DFT results

Hf3VO8 (space group C2/m), +2% uniaxial strain along [010] | CHGNet 0.3.0 (machine-learned potential) | V/N: 12.2 Å^3/atom
trigonal CdMg2SeTe2 (space group P3m1) | GGA-PBE | V/N: 32.3 Å^3/atom
rhombohedral Zn2HfSnO6 (space group R3), (0001) in-plane biaxial strain of -1% | GGA-PBEsol | V/N: 11.3 Å^3/atom
tetragonal GeSc2Se4 (space group I-4m2) | GGA-PBEsol | V/N: 22.6 Å^3/atom
tetragonal copper(II) sulfide (CuS) (space group P4_2/mmc) | GGA-PBE | V/N: 18.4 Å^3/atom [experiment: CuS (P63/mmc): volume = 16.96 Å³/atom (295 K, diffraction)]
tetragonal RuCuAl2 (space group P4mm) | revTPSS | V/N: 13.1 Å^3/atom
tetragonal Bi2InN3 (space group I4/mmm) | GGA-PBE | V/N: 16.3 Å^3/atom
monoclinic CuScW2O8 (space group P2) | GGA-PBE | V/N: 11.7 Å^3/atom
zinc-blende CuCl (space group F-43m) | PW91 | V/N: 19.9 Å^3/atom [experiment: volume = 19.90 Å³/atom (diffraction)]
monoclinic Sn3GeO8 (space group C2/m) | vdW-DF2 | V/N: 13.0 Å^3/atom
A15 trivanadium silicide | r²SCAN | V/N: 12.8 Å^3/atom [experiment: volume = 13.30 Å³/atom (diffraction)]
Mg2SnSiN4 (space group I-4) | GGA-PBEsol | V/N: 12.2 Å^3/atom
tetragonal Ag3In4 (space group I4/mmm), ε_[001] = +0.75%, uniaxial | MACE-MPA-0 (machine-learned potential) | V/N: 22.9 Å^3/atom
cubic palladium silicide (Pd2Si) (space group Fm-3m) | LAK | V/N: 16.2 Å^3/atom [experiment: Pd2Si (P-62m): volume = 13.94 Å³/atom (diffraction)]
hexagonal AgPt (space group P-6m2) | PET-OMat-S (machine-learned potential) | V/N: 16.4 Å^3/atom
AlInN2 (space group Cmmm) | PET-OMat-S (machine-learned potential) | V/N: 10.8 Å^3/atom